Crystal	Space group	System	Method	Remark	Result	experiment
AuZr2C	P63/mmc	-	DFT-LDA	-	formation energy -0.73 eV/atom	-
PtBaTe	P63/mmc	-	DFT-LDA	doubtful: it includes the strain energy of another functional's geometry	formation energy -1.11 eV/atom	-
Pd3Ge	I4/mcm	-	DFT (r2SCAN)	-	volume 14.9 Å³/atom	-
ZnAu2SiTe4	I-42m	-	hybrid DFT (HSE06)	-	volume 29.3 Å³/atom	-
Zn5Hg2MgS8	P3m1	-	PET-OMAD-S+D3(BJ) (machine-learned potential)	without LO-TO splitting	highest zone-center phonon frequency 411 cm-1	-
BaCa3Pd	I4mm	-	DFT (PBEsol)	-	shear modulus (Hill average) 11.00 GPa; Young's modulus (Hill average) 27.72 GPa; elastic constant C11 43.86 GPa; elastic constant C12 13.63 GPa; elastic constant C13 9.92 GPa; elastic constant C33 25.69 GPa	-
Pd2SrSi2	I4/mmm	-	HSE03	-	density of states within about 0.2 eV of the Fermi level 0.478 states/eV per atom	-
Ni2CaP2	I4/mmm	-	DFT (r2SCAN)	-	density 5.175 g/cm³; mean distance to the nearest neighbour 2.411 Å; lattice constant a 3.888 Å; lattice constant c 9.315 Å; mean distance from the Ni site to its 4 nearest neighbours 2.268 Å	a = 3.916, c = 9.363 Å
hexagonal MnCoGe	P63/mmc	-	HISS	-	net magnetic moment 1.59 μB/atom	saturation moment per atom = 0.9 μB (Ni2In type)
mercury(II) telluride	F-43m	under biaxial strain of +1.5% in the (110) plane, other dimensions fixed	Stillinger-Weber (force field)	-	energy relative to the unstrained cell 4.402 meV/atom; mean in-plane stress, positive in tension 1.359 GPa	-
MgCd3S3Se	Cm	-	BEEF-vdW	-	volume 26.6 Å³/atom	-
thallium tantalum selenide	I-43m	fixed Tl3TaS4 cell	DFT (PBEsol)	without LO-TO splitting	highest zone-center phonon frequency 278 cm-1	-
Ag2CdSnSTe3	Cm	-3% uniaxial strain along [010]	DFT (PBEsol)	-	volume 30.0 Å³/atom	-
CoZr2Si2	C2/m	-	hybrid DFT (HSE06)	-	lowest optical phonon at the zone centre (negative if imaginary) 130.3 cm⁻¹	-
GaZn2LaGe	Imm2	-	PET-MAD-S 1.6 (machine-learned potential)	-	volume 19.4 Å³/atom	-
Rh2Cu3	R-3m	-	DFT (PBEsol)	-	Drude plasma energy (along c) 4.702 eV; resistivity times mean free path, ρλ (mean over directions) 8.500 10⁻¹⁶ Ω m²; resistivity times mean free path, ρλ (in the basal plane) 9.733 10⁻¹⁶ Ω m²; resistivity times mean free path, ρλ (along c) 6.782 10⁻¹⁶ Ω m²; Poisson's ratio (Hill average) 0.325; longitudinal speed of sound in a polycrystal 5.272 km/s	-
GaCd2AgS4	I-42m	-	MACE-MPA-0 (machine-learned potential)	-	bulk modulus 52 GPa	-
Pb8SSe6Te	Cmmm	-	DFT (PBEsol)	doubtful: the gap is so narrow that the bands may be crossed or inverted	calculated band gap 0.13 eV	-
Fr2NbSeI3Cl2	Cm	-	hybrid DFT (HSE06)	doubtful: it includes the strain energy of another functional's geometry	energy of mixing from Fr2NbSeCl5 and Fr2NbSeI5 in the I4mm structure 14.60 meV/atom	-
Sn3GeTe4	Pm-3m	-	DFT (PBEsol)	-	highest zone-centre vibration of the computed cell 99.98 cm⁻¹	-
copper chromium diselenide	R3m	under 5 GPa	HSE12	-	largest spin moment on one atom 3.099 μB	-
GeSi2	P3m1	+2.4% uniaxial strain along [0001], other dimensions held	MS1	-	energy relative to the unstrained cell 7.956 meV/atom; uniaxial stress, positive in tension 4.866 GPa	-
Cs2PoI6	I4/m	under biaxial strain of +3% in the (001) plane	DFT (r2SCAN)	-	calculated smallest direct gap 2.111 eV	-
Ga3In3N4As2	P3m1	-	optB88-vdW	doubtful: it includes the strain energy of another functional's geometry	formation energy -0.12 eV/atom	-